Simulation summary

wurtzite MgTe [P63mc], (11-20) surface, 11.5 Å film
functional: DFT-PBE
electron affinity: 3.24 eV

Bi2O2S(1 0 1) slab [I4/mmm], t_film = 3.7 Å
functional: DFT-PBE
electron affinity: 3.38 eV

tungstenite (WS2) [P63/mmc], sheet, 3-layer slab
functional: BLYP
electron affinity: 3.75 eV
observed: WS2 (R3m): electron affinity = 3.62 eV (film, 1 layer, inverse photoemission with UPS)

SnO [Pmn21], sheet, 2 layers
functional: HSE06@PBE
electron affinity: 2.92 eV
observed: SnO (P4/nmm): electron affinity = 3.8 eV (printed film about 4 nm thick, UPS)

BiSb3Se3Te3 [Cm], sheet, 2-layer slab
functional: PBE+D3(BJ)
electron affinity: 4.75 eV

anhydrite (CaSO4) [Cmcm], (1 0 0) face, t_film = 10.5 Å
functional: DFT-PBEsol
electron affinity: 1.76 eV

alpha-cristobalite SiO2(0 0 1) slab [P43212], t_film = 8.8 Å
functional: DFT (r2SCAN)
electron affinity: 4.30 eV
observed: SiO2 (phase not stated): electron affinity = 0.9 eV

CdTiCl6, sheet
functional: hybrid DFT (HSE06)
electron affinity: 5.31 eV

BiSbSe2Te [R3m], sheet, 1 layer
functional: rVV10
electron affinity: 5.02 eV

GeSi2N4(0 1 0) slab [P21/m], t_film = 7.4 Å
functional: DFT-PBE
electron affinity: 4.83 eV

Ge3Si [P3m1], (11-20) surface, 10.0 Å film, hydrogen-capped
functional: hybrid DFT (HSE06)
electron affinity: 3.19 eV

WMoSe4 [Pm], sheet, 1L
functional: HSE06@PBE
electron affinity: 3.30 eV

SnSi3C4(11-20) slab [R3m], t_film = 6.4 Å
functional: HSEsol
electron affinity: 4.53 eV

LiAlS2(11-20) slab [R3m], t_film = 3.8 Å
functional: HSE06@PBE
electron affinity: 2.61 eV

ZnGeN2 [P21/c], (010) surface, 9.6 Å film
functional: DFT (LDA)
electron affinity: 4.56 eV

TaNbO5(0 1 0) slab [P21/m], t_film = 9.6 Å
functional: DFT (LDA)
electron affinity: 4.47 eV

CrPS4, sheet
functional: DFT-PBE
electron affinity: 4.86 eV

Ga3Al2P4As(0 1 0) slab [Cm], t_film = 5.8 Å
functional: WC
electron affinity: 5.11 eV

MgCdS2(11-20) slab [P3m1], t_film = 8.1 Å
functional: DFT-PBEsol
electron affinity: 3.75 eV

KO3Br(11-20) slab [R3m], t_film = 14.8 Å
functional: DFT-PBEsol
electron affinity: 2.59 eV

HfSiO4(1 1 0) slab [I41/amd], t_film = 11.7 Å
functional: HSE06@PBE
electron affinity: 2.91 eV

1T-HfSe2 [P-3m1], sheet, 3 layers
functional: r2SCAN+D3(BJ)
electron affinity: 5.00 eV

wurtzite InSb(11-20) slab, t_film = 11.4 Å
functional: DFT (r2SCAN)
electron affinity: 3.73 eV
observed: InSb (zincblende, F-43m): electron affinity = 4.59 eV (298 K)

MoSe2, neutral point defect Se_Mo in a sheet, supercell of 36 atoms
functional: optB88-vdW
electron affinity: 4.91 eV